Calculated properties

Cd₄Sb₂S [I4/mmm], keeping the Ca₄Sb₂S lattice by DFT-LDA => computed Eg 0.00 eV
Tl2PdF3Cl [Amm2] by GGA-PBEsol (remark: without LO-TO splitting) => maximum zone-center phonon frequency (no LO-TO splitting) 490 cm⁻¹
KSbI₄ [C2/m], (100) biaxial strain, ε = +0.75% by rev-vdW-DF2 => computed Eg 1.43 eV
W₂Sn₃S₃Se₇ [P3m1] by rev-vdW-DF2 => computed Eg 0.00 eV
HgAl₂Po₄ [I4̄], (001) biaxial strain, ε = +1% by r2SCAN meta-GGA => volume 36.1 Å³/atom
VCoGe₂ [P4/nmm], (001) biaxial strain, ε = -1% by GGA-PBEsol => density of states within about 0.2 eV of the Fermi energy 0.760 states/eV per atom, ΔE vs. the undeformed cell 2.792 meV atom⁻¹, average in-plane stress (tensile positive) -3.342 GPa
Ca₃Cu₂O₄Cl₂ [I4/mmm], (100) biaxial strain, ε = +2% by r2SCAN meta-GGA => unit cell dimension c 21.86 Å, density ρ 3.890 g cm⁻³, ⟨dNN⟩ 2.233 Å, shortest center-to-vertex distance in the O coordination polyhedron 1.903 Å, longest O–X distance (X = first-shell neighbor) 1.963 Å, strain along the (100) plane normal -1.119 %; vs expt.: unstrained Ca3Cu2O4Cl2 (I4/mmm): a = 3.861, c = 21.349 Å (powder X-ray diffraction)
Li₅HF₄ [R3̄m], (0001) biaxial strain, ε = +1.5% by HSE06 hybrid DFT => strain along the (0001) plane normal -0.462 %